DFT results

Within r²SCANh, cristobalite-like BPO$_{4}$ is found to have a theoretical minimum direct band gap of 9.52 eV.

Within G0W0 from r²SCAN, FeI2 (P-3m1) (on the r2SCAN+U+rVV10 structure) is found to have a theoretical minimum direct band gap of 1.53 eV.

alpha-BeCl$_{2}$ (Ibam, No. 72) was studied in rev-vdW-DF2, where its theoretical minimum direct band gap equals 6.59 eV.

Within PBEsol, claudetite (As$_{2}$O$_{3}$) is found to have a theoretical minimum direct band gap of 3.89 eV. Experimentally, it has a band gap of 4.0 eV (monoclinic).

Te1 Yb1 (Fm$\bar{3}$m, No. 225) was studied in PBE0, where its theoretical minimum direct band gap equals 2.46 eV.

Within vdW-DF3-opt2, defect chalcopyrite HgGa$_{2}$Se$_{4}$ (I$\bar{4}$, No. 82) is found to have a theoretical minimum direct band gap of 0.79 eV. Experimentally, it has a smallest direct gap of 1.95 eV (thiogallate, 300 K, optical).

chalcopyrite ZnSnAs$_{2}$ (I$\bar{4}$2d, No. 122) was studied in r²SCAN, corrected for spin-orbit coupling, where its theoretical minimum direct band gap equals 0.23 eV. Experiment gives it a band gap of 0.7 eV.

Within HSE06 with spin-orbit coupling, Zn3In2S6 (P3m1) (on the r2SCAN+rVV10 structure) is found to have a theoretical minimum direct band gap of 0.75 eV. When it is measured, the band gap is 2.8 eV (optical absorption).

Within HSE06+D3, As2 Cd4 I3 (Pa$\bar{3}$, No. 205) is found to have a theoretical minimum direct band gap of 2.31 eV.

Within r²SCANh, Gd4GaSbS9 (Aea2) (on the r2SCAN structure) is found to have a theoretical minimum direct band gap of 3.20 eV. In the lab, Gd4GaSbS9 (Aea2) shows a band gap of 2.41 eV (orthorhombic).

melilite-type Sr$_{2}$CdGe$_{2}$OS$_{6}$ (on the r2SCAN structure) was studied in PBE0, where its theoretical minimum direct band gap equals 4.35 eV. As measured, it has a band gap of 3.13 eV (tetragonal).

Ca1 P2 Zn2 (P$\bar{3}$m1, No. 164) was studied in rev-vdW-DF2, where its theoretical minimum direct band gap equals 0.97 eV.

Within optB88-vdW, B1 In2 O12 P3 (P6$_{3}$/m, No. 176) is found to have a theoretical minimum direct band gap of 3.96 eV.

Within r²SCAN0, Al5 Er3 O12 (Ia$\bar{3}$d, No. 230) (remark: 4f levels left out) is found to have a theoretical minimum direct band gap of 7.57 eV.

Within r²SCAN-L, Tl3AsS4 (Pnma) is found to have a theoretical minimum direct band gap of 1.85 eV. Experimentally, it has a band gap of 1.8 eV.

Within PBE0, layered Cs$_{3}$Sb$_{2}$I$_{9}$ (on the r2SCAN+rVV10 structure) is found to have a theoretical minimum direct band gap of 2.47 eV.

orthorhombic ZnAs (on the r2SCAN structure) was studied in G0W0 from PBE, where its theoretical minimum direct band gap equals 1.12 eV.

Within B3LYP, pyrochlore La2Hf2O7 (Fd-3m) is found to have a theoretical minimum direct band gap of 6.33 eV.

Within HSE06, orthorhombic perovskite SmScO$_{3}$ (on the r2SCAN structure) (remark: 4f levels left out) is found to have a theoretical minimum direct band gap of 6.23 eV. Measurements on SmScO3 (Pnma) find an optical gap of 5.55 eV (from extrapolating the direct absorption edge, at an unstated temperature, by spectroscopic ellipsometry, on a film).

RuO2 (Pa-3) was studied in HSE06, where its theoretical minimum direct band gap equals 1.46 eV.

Within an optimally tuned hybrid with spin-orbit coupling, Na2 S6 Sn2 Zn1 (Fdd2, No. 43) (on the r2SCAN+rVV10 structure) is found to have a theoretical minimum direct band gap of 3.59 eV. In experiments on it, the band gap is 2.71 eV (orthorhombic).

Within r2SCAN, orthorhombic CaCl$_{2}$ (Pnnm, No. 58) is found to have a theoretical minimum direct band gap of 6.02 eV. In the lab, it shows a band gap of 10.5 eV (single crystal, XPS and quantum yield).

Bi12 O20 Ti1 (I23, No. 197) (on the r2SCAN structure) was studied in CAM-B3LYP, where its theoretical minimum direct band gap equals 6.80 eV.

Within HSE06, corrected for spin-orbit coupling, Cl1 Na3 O4 W1 (P4/nmm, No. 129) is found to have a theoretical minimum direct band gap of 6.28 eV.